DFT results

tetragonal NbO2 [I41/amd, No. 141], +3% [001] uniaxial strain by DFT-PBEsol => volume per atom 11.9 Å³ per atom; vs measured: unstrained NbO2 (I41/a): volume = 11.68 Å³/atom (diffraction)